First-principles data

With r2SCAN meta-GGA, we obtain for Cs2SrF4 (space group I4/mmm, No. 139) (-0.5% biaxial strain in the (001) plane) a lattice constant a of 4.711 Å, a lattice constant c of 14.98 Å, a density of 4.289 g/cm³, a mean distance to the nearest neighbour of 2.515 Å, a shortest distance from Cs to its first shell of neighbours of 2.865 Å and a longest distance from Cs to its first shell of neighbours of 2.865 Å.
Calculations on WCu4 (space group C2/m, No. 12) with r2SCAN meta-GGA (remark: doubtful: the cells may differ in a second way, such as a distortion that only some of them made, so their differences needn't come from the stated change) yield a lattice constant a of 4.459 Å and a lattice constant b of 2.713 Å.
With r2SCAN meta-GGA, we obtain for Ir3Ga2Al (space group P4/mmm, No. 123) (-0.75% biaxial strain in the (001) plane) a lattice constant a of 2.992 Å, a lattice constant c of 9.165 Å, a density of 15.04 g/cm³, a mean distance to the nearest neighbour of 2.605 Å, a shortest distance from Ir to its first shell of neighbours of 2.594 Å and a longest distance from Ir to its first shell of neighbours of 2.618 Å.
With r2SCAN meta-GGA, we obtain for Au2Cu2SnSb (space group I4mm, No. 107) a lattice constant a of 4.211 Å, a lattice constant c of 12.48 Å, a density of 11.42 g/cm³, a mean distance to the nearest neighbour of 2.688 Å, a shortest distance from Sb to its first shell of neighbours of 2.787 Å and a longest distance from Sb to its first shell of neighbours of 2.985 Å.
When unstrained AgIn2 (I4/mcm) is measured, a = 6.881, c = 5.62 Å (diffraction). With r2SCAN meta-GGA, we obtain for CuAl2-type AgIn2 (-1.5% biaxial strain in the (110) plane) a lattice constant a of 6.883 Å, a lattice constant c of 5.650 Å, a density of 8.382 g/cm³, a mean distance to the nearest neighbour of 2.917 Å, a shortest distance from Ag to its first shell of neighbours of 2.825 Å and a longest distance from Ag to its first shell of neighbours of 2.988 Å.
Calculations on MgAgGaSe3 (space group Cm, No. 8) with r2SCAN meta-GGA yield a lattice constant a of 13.77 Å, a lattice constant b of 4.075 Å, a lattice constant c of 6.034 Å, a density of 4.777 g/cm³, a mean distance to the nearest neighbour of 2.466 Å and a β of the conventional cell of 115.7 °.
With r2SCAN meta-GGA, we obtain for Ga3AlP2Sb2 (space group P3m1, No. 156) a lattice constant a of 4.089 Å, a lattice constant c of 13.50 Å, a density of 4.602 g/cm³ and a mean distance to the nearest neighbour of 2.462 Å.
Calculations on Sr2RhAuN (space group P4/mmm, No. 123) with r2SCAN meta-GGA yield a lattice constant a of 5.377 Å, a lattice constant c of 3.789 Å, a density of 7.414 g/cm³ and a mean distance to the nearest neighbour of 2.491 Å.